First-principles data

| Compound | Space group | Theory | Result | lab value |
|---|---|---|---|---|
| Sr₂NbO₃N | Aem2 | r2SCANh | volume 14.8 Å³ per atom | - |
| rhombohedral KNbO3 | R3m | PBEsol | formation energy -2.60 eV per atom | KNbO3 (orthorhombic perovskite, Amm2): formation enthalpy -1336 kJ/mol (powder, 298 K, oxide melt solution calorimetry with thermochemical cycle) |
| Pt₂In₃ | P3̄m1 | r2SCAN | net magnetic moment 0.00 μB per atom | - |
| Rb₂Li₄Te₃ | I4/mmm | r2SCAN | volume 29.3 Å³ per atom | - |
| Cs₃KHgSe₃ | Cc | r2SCAN+rVV10 | net magnetic moment 0.00 μB per atom | - |
| NiCo2O2F4 | P42/mnm | r2SCAN+U | density 4.92 g/cm³; energy above competing phases 168 meV/atom | - |
| parahibbingite (Fe₂(OH)₃Cl) | - | r2SCAN | net magnetic moment 0.00 μB per atom | - |
| Mn₃Co₃BeB₂ | P6̄ | PBE | net magnetic moment 1.21 μB per atom | - |